Computed values

With B1WC, we obtain for Ga2Zn3CdAg2S8 (P1, no. 1) a computed bandgap energy of 2.6 eV.
Measurements on ZrO2 (P21/c) at ambient pressure find a band gap of 5.5 eV. With HSE03, we obtain for monoclinic zirconium oxide (at 15 GPa) a computed bandgap energy of 5.6 eV.
Calculations on PdF3 (R-3c) (+3.6% shear strain between [1-100] and [11-20]) with r2SCAN+SOC yield a computed bandgap energy of 0.0 eV.
Calculations on AlTaF6 (Fm-3m, no. 225) with HSE06 yield a computed bandgap energy of 4.3 eV.
With HSE06, we obtain for Cd3STe2 (Cmc21) (on the lattice of Hg3STe2) a computed bandgap energy of 1.7 eV.
Calculations on hafnium monosilicide (HfSi) (Fm-3m, no. 225) with r²SCAN yield a computed bandgap energy of 0.0 eV.
Calculations on Hg2Pb4Se2TeS3 (C2, no. 5) (on the lattice of Cd4Hg2Se2TeS3) with SCAN+rVV10 yield a computed bandgap energy of 0.0 eV.
Calculations on Sr2Ag3 (Immm) with AM05 yield a computed bandgap energy of 0.0 eV.